orthorhombic GeZr3C3Sn in Pmm2 by rVV10 -> formation energy from the elements -0.05 eV/atom
trigonal Cu2AlSi2 in P-3m1 by r2SCAN -> formation energy from the elements 0.14 eV/atom
tetragonal La2Ru2GeSi in P4mm by vdW-DF2 (remark: doubtful: it includes the strain energy of another functional's geometry) -> formation energy from the elements -0.57 eV/atom
trigonal NbMoN in P31m by optB88-vdW -> formation energy from the elements -0.73 eV/atom
hexagonal Cu2Zn4AlSi in P-6m2 by r2SCAN+SOC -> formation energy from the elements 0.07 eV/atom
tetragonal La2PtZnN in P4/mmm by r2SCAN -> formation energy from the elements -0.91 eV/atom
tetragonal YCuSi in P4/nmm by r2SCAN -> formation energy from the elements -0.69 eV/atom
tetragonal SnSi4C5 in I-4 by PET-OMAD-S (machine-learned potential) -> formation energy from the elements -0.03 eV/atom
hexagonal Cd3SeTe2 in P63mc by WC -> formation energy from the elements -0.43 eV/atom
tetragonal BaRhGa3 in I4mm by TM -> formation energy from the elements -0.49 eV/atom
CuAu-ordered copper indium disulfide in P-4m2 by r2SCAN -> formation energy from the elements -0.65 eV/atom; vs experimental value: CuInS2 (I-42d): formation enthalpy -222 kJ/mol (give or take 0.034, from 902 to 1,110 K, by Knudsen-cell mass spectrometry)
rhombohedral Al5N2P3 in R3m by LDA (remark: doubtful: it includes the strain energy of another functional's geometry) -> formation energy from the elements -0.79 eV/atom
Y2AuIn in P4/mmm by AM05 -> formation energy from the elements -0.69 eV/atom
tetragonal K2CdGeSe4 in I-4 by rev-vdW-DF2 -> formation energy from the elements -0.77 eV/atom
orthorhombic AgCoIn2Bi2 in F222 by PBEsol -> formation energy from the elements 0.13 eV/atom
antiferroelectric potassium cyanide by HSE06 -> formation energy from the elements -0.32 eV/atom; vs experimental value: KCN (Fm-3m): formation enthalpy -113 kJ/mol (298 K)
NaCuGaBO4 in I-4 by RPA@r2SCAN -> formation energy from the elements -1.92 eV/atom
tetragonal Ti2VB2 in P4/mbm by LDA -> formation energy from the elements -0.69 eV/atom
orthorhombic Mg7ZnO8 in Cmmm by PBEsol -> formation energy from the elements -2.65 eV/atom
BiSbTe2S in P2/m by rVV10 -> formation energy from the elements -0.28 eV/atom
trigonal TiPb2S3Se3 in P3m1 by HSE06+D3(BJ) (remark: doubtful: it includes the strain energy of another functional's geometry) -> formation energy from the elements -0.44 eV/atom
trigonal B6AsN5 in P31m by r2SCAN -> formation energy from the elements -0.68 eV/atom
cubic HfRuTe in F-43m by PET-MAD-S 1.6 (machine-learned potential) -> formation energy from the elements -0.68 eV/atom
monoclinic CsZnAs in C2/m by PET-MAD-S 1.6+D3(BJ) (machine-learned potential) -> formation energy from the elements -0.54 eV/atom